First-principles data

Compound	Symmetry	Method	Result	experimental value
Na3LiNb4O12	C2	r2SCAN	hole mass (harmonic mean over directions) 3.362 m_e	-
Cs2SiCl2F4	I4/mmm	HSE06@PBE	theoretical band gap 6.99 eV	-
Nb2CP MAX phase	-	r2SCAN	density of states within about 0.2 eV of the Fermi level 0.314 states/eV per atom	-
sodium hydroxide	R3m, #160	PBEsol+D3	formation energy -1.45 eV/atom	NaOH (Cmcm): formation enthalpy = -425.8 kJ/mol (powder, 298.15 K, solution calorimetry in water)